Compound  Space group  Case  Theory  Remark  Result  experiment
VNbCaO$_{6}$  #8  under +4.5% shear between [010] and [100]  HSE06  -  calculated band gap 4.03 eV  -
NiTa$_{5}$  #123  -  r2SCAN  -  volume per atom 16.8 Å3/atom  -
Zn$_{2}$LuYP$_{2}$O$_{2}$  #10  -  r2SCAN  -  volume per atom 16.1 Å3/atom  -
SnHf$_{2}$Te$_{6}$  #12  lattice parameters set to Hf$_{2}$VTe$_{6}$ values  BEEF-vdW  -  electronic density of states near the Fermi level (within about 0.2 eV) 0.371 states/eV per atom  -
V4W5  C2/m  -  PET-OMat-S (machine-learned potential)  -  ΔE$_{f}$ -0.08 eV atom⁻¹  -
AlWO$_{4}$  #65  [010] axis strained uniaxially by +0.75%  PBEsol  -  electronic density of states near the Fermi level (within about 0.2 eV) 0.221 states/eV per atom; elastic strain energy 0.631 meV/atom; uniaxial stress (tension positive) 2.732 GPa  -
ordered Mg$_{0.2}$Cd$_{0.8}$S$_{0.6}$Se$_{0.4}$  #12  -  PET-OMat-S (machine-learned potential)  without LO-TO splitting  top zone-centre optical mode 244 cm⁻¹  -
IrLi$_{2}$NaH$_{6}$  #164  -  PBEsol  doubtful: two programs disagree under PBEsol  m$_{h}$* (harmonic average over directions) 1.832 m0  -
ordered Na$_{0.25}$Li$_{0.75}$TaO$_{3}$  #204  -  PBEsol  -  volume per atom 10.8 Å3/atom  -
C$_{9}$H$_{8}$BrNO$_{2}$  #2  at 2 GPa  rVV10  -  m$_{h}$* (harmonic average over directions) 1.059 m0  -
Ca2CdO3  C2/m  -  HSE06  -  ΔE$_{f}$ -2.39 eV atom⁻¹  -
Al$_{2}$TlZr  #123  -  vdW-DF2  -  electronic density of states near the Fermi level (within about 0.2 eV) 0.592 states/eV per atom; Hill shear modulus 17.46 GPa; isotropic Young's modulus in the Voigt–Reuss–Hill (VRH) scheme 48.00 GPa; elastic tensor component C$_{11}$ 81.16 GPa; elastic tensor component C$_{12}$ 69.52 GPa; elastic tensor component C$_{13}$ 44.47 GPa  -
Mo$_{2}$NbSiC$_{4}$  #156  ordered P3m1 structure with 20% unlike-atom pairs  HSE06  -  calculated band gap 0.00 eV  -
AlB2-type ZrB$_{2}$  -  [0001] axis strained uniaxially by +1%  r2SCAN  -  unit-cell edge length a 3.161 Å; lattice constant c 3.588 Å; density ρ 6.035 g cm⁻³; average nearest-neighbour interatomic distance 2.070 Å; smallest first-neighbour distance of zirconium 2.559 Å; first-shell Zr bond distance (max.) 2.559 Å  unstrained ZrB2 (AlB2-type hexagonal (C32), P6/mmm): a = 3.167, c = 3.531 Å (ceramic, X-ray diffraction); unstrained ZrB2 (P6/mmm): density 6.1 g/cm³ (theoretical density)
ScAgCuAl  F-43m  -  SCAN  -  ΔE$_{f}$ -0.43 eV atom⁻¹  -
C$_{18}$H$_{14}$O$_{2}$S$_{2}$  #2  at 2 GPa  SCC-DFTB+LJ (tight binding)  doubtful  m$_{h}$* (harmonic average over directions) 3.343 m0  -
GeSi$_{5}$  #156  [11-20] axis strained uniaxially by -2.4%  r2SCAN  -  volume per atom 20.2 Å3/atom  -
C$_{5}$H$_{6}$N$_{2}$O$_{4}$  #2  -  rVV10  -  volume per atom 9.3 Å3/atom  volume 9.88 Å³/atom (293 K, diffraction)
Nb$_{3}$TiSi$_{2}$Sn$_{2}$  #164  ordered P-3m1 structure with 20% unlike-atom pairs  MACE-MPA-0 (machine-learned potential)  -  ΔE$_{f}$ -0.26 eV atom⁻¹  -
Hg$_{2}$Cd$_{5}$S$_{7}$  #160  -  r2SCAN  -  ΔE$_{f}$ -0.62 eV atom⁻¹  -
Bi$_{2}$SrSe$_{6}$  #162  -  PBEsol  -  volume per atom 30.8 Å3/atom  -
bcc Al  -  at 5 GPa  LDA  -  volume per atom 15.4 Å3/atom  Al (Fm-3m) at ambient pressure: volume 16.41 Å³/atom (diffraction)
PtFeMnTi  #216  biaxially strained by +2.25% in the (001) plane, cell otherwise fixed  PBEsol+DMFT  -  calculated band gap 0.00 eV  -
LuZrFeGe2  C2/m  -  r²SCAN+rVV10  -  ΔE$_{f}$ -0.63 eV atom⁻¹  -